First-principles data

According to GW (G0W0 from PBE), beta-cristobalite SiO2 in I-42d, No. 122 ((001) in-plane biaxial strain of +2.25%) has a calculated minimum vertical band gap of 8.891 eV. As measured, unstrained SiO2 (P42/mnm) has an optical gap of 8.75 eV (single crystal, 290 K, optical absorption threshold). According to GW (G0W0 from PBE), zinc-blende BeTe ((110) in-plane biaxial strain of +1.2%) has a calculated minimum vertical band gap of 4.459 eV. In experiments on unstrained BeTe (F-43m), the smallest direct gap is 4.1 eV (298 K). At the PBEsol level, ordered Sc0.5In0.5N in R-3m, No. 166 shows a directionally averaged long-wavelength refractive index of 3.152. According to GW (G0W0 from PBE), rock-salt SrO in Fm-3m, No. 225 ((001) in-plane biaxial strain of +1.5%) has a calculated minimum vertical band gap of 5.031 eV. Experiment gives unstrained SrO (NaCl type, Fm-3m) a smallest direct gap of 5.79 eV (single crystal, 2 K, direct gap at X point). At the GFN1-xTB (tight binding) level, SiC in P-6m2, No. 187 (remark: without LO-TO splitting) shows a top zone-centre optical mode of 891 cm-1. In the lab, SiC (3-layer polytype, F-43m) shows a highest zone-centre phonon of 795 cm⁻¹ (Raman). According to MACE-MPA-0 (machine-learned potential), HfZrGeSi in P4/mmm has a bulk modulus of 109 GPa. At the HSE03 level, the lead niobium oxide PbNb2O6 in P-31m, No. 162 shows a calculated minimum vertical band gap of 3.238 eV. At the PBEsol level, rutile SnO2 in P42/mnm (+1.5% biaxial strain in the (001) plane) shows a unit cell dimension a of 4.842 Å, a lattice constant c of 3.181 Å, a crystal density of 6.710 g cm⁻³, a mean NN distance of 2.071 Å, a minimum distance from Sn to its nearest neighbors of 2.071 Å and a largest Sn–ligand distance in the first coordination shell of 2.098 Å. In experiments on unstrained SnO2 (P42/mnm), a = 4.737, c = 3.186 Å (powder, Guinier X-ray diffraction). In experiments on unstrained SnO2 (cassiterite, P42/mnm), the density is 6.993 g/cm³. At the PBEsol level, AlB2-type TiB2 in P6/mmm, No. 191 shows a density of electronic states g(E) within roughly 0.2 eV on either side of the Fermi level of 0.126 states/eV per atom, a Voigt–Reuss–Hill shear modulus of 270.7 GPa, a Young's modulus (Voigt–Reuss–Hill average) of 606.1 GPa, a single-crystal elastic constant C11 of 677.7 GPa, a single-crystal elastic constant C12 of 70.54 GPa and a single-crystal elastic constant C13 of 109.8 GPa. Measurements on TiB2 (P6/mmm) find a shear modulus of 249 GPa (ceramic), a Young's modulus of 540 GPa (ceramic, hot pressed), a C11 of 671 GPa (hexagonal), a C12 of 48 GPa (single crystal, dynamic resonance) and a C13 of 95.25 GPa (single crystal, 300 K). According to SevenNet-l3i5 (machine-learned potential), the W-Ir-Cu compound W2IrCu in Pmm2, No. 25 has a bulk modulus of 284 GPa. At the PBEsol level, lonsdaleite Ge (under an applied pressure of 6 GPa) shows a relative volume change of -7.222 %. According to PBEsol, Cd2ZnSe3 in I-4m2 (remark: without LO-TO splitting) has a top zone-centre optical mode of 205 cm-1.